First-principles data

Hf₃Ge in I4̄, (112)-oriented surface / DFT (r2SCAN) / specific surface energy 2.04 J m-2
LiCu₂BeAlTe₄ in Pnma / DFT (r2SCAN) / ΔH_f -0.43 eV per atom
MgCd₂ZnTe₄ in I4̄ / hybrid DFT (HSE06) / computed band gap E_g 2.14 eV
CdZnBe₂Te₄ in Pc / hybrid DFT (HSE06) / computed minimum direct band gap 2.76 eV
Lu₅Ta₂N₅ in I4/mmm / DFT (r2SCAN) / crystallographic density D_x 12.63 g/cm³ / decomposition energy (negative if stable) 73 meV atom⁻¹ / crystal binding energy relative to isolated atoms 6.78 eV per atom / D(E_F) 0.38 per eV per atom
SrMg₂As₂ in P3̄m1 / r²SCAN+rVV10 / V/N 24.8 Å³/atom
HfW₂N₄ in Pbcn / DD-r²SCANH with spin-orbit coupling / minimum direct energy gap less the fundamental gap with the dielectric-dependent hybrid DD-r²SCANH 0.32 eV
Zr₄W₅Mo₃ in R3̄m / DFT (r2SCAN) / ΔH_f -0.13 eV per atom
In5Os(BO3)6 in P321 / DFT (r2SCAN) / ΔH_f -2.15 eV per atom
Mg2Nb3N5 in C2/m / DFT (r2SCAN) / crystallographic density D_x 6.39 g/cm³ / decomposition energy (negative if stable) 95 meV atom⁻¹ / crystal binding energy relative to isolated atoms 5.92 eV per atom / D(E_F) 0.22 per eV per atom
ferrous nitrate in C2/c / r²SCAN+U+rVV10 / net spin moment 0.00 μB per atom
Zr₄PdCuGe₄P₂S₂ in P4̄m2, (001)-oriented surface / the study of adsorption in HSE06 (starting from r²SCAN's structures) / E_ad of H using HSE06 0.96 eV / ΔE_ads(CO) at the HSE06 level -0.39 eV / ΔE_ads(H) − ΔE_ads(CO) (HSE06) 1.34 eV
Ir₃Pt₅P₃ in I4₁md / DFT (r2SCAN) / net spin moment 0.00 μB per atom
Li₂B₅C₂N₃ in C222₁, neutral V_{N} / DFT (r2SCAN) / vacancy-induced Δμ_tot 1 μ_B
Ni₃O₄ in Cmmm / hybrid DFT (HSE06) / net spin moment 0.00 μB per atom
Ca₃V₁₇O₂₀ in C2/m / r²SCAN+U / V/N 10.6 Å³/atom
Y₃Pd₃Ga₈ in Immm, (121)-oriented surface / DFT (r2SCAN) / electron work function 4.11 eV
YBi₂Te₄ in R3̄m / r²SCAN+rVV10 / V/N 34.9 Å³/atom
behierite (tantalum borate) / DD-r²SCANH with spin-orbit coupling / minimum direct energy gap less the fundamental gap with the dielectric-dependent hybrid DD-r²SCANH 0.04 eV
La₂MoO₆ in I4₁/acd / r²SCAN+U / V/N 15.0 Å³/atom [measured: La2MoO6 (I-42m): volume 14.85 Å³/atom (diffraction)]
MgHfZr₄N₆ in C2/m / DFT (r2SCAN) / net spin moment 0.00 μB per atom
HoAlTeO₆ in P312, (21̄1̄2)-oriented surface / r²SCAN+rVV10 (remark: 4f levels left out) / depth of the valence band maximum below the vacuum level in semilocal DFT 8.16 eV / EA (semi-local DFT) 3.86 eV
Li2YSiN3 in C2/m / DFT (r2SCAN) / ΔH_f -1.20 eV per atom
BeGaAlO₄ in Imma / hybrid DFT (HSE06) / computed band gap E_g 6.81 eV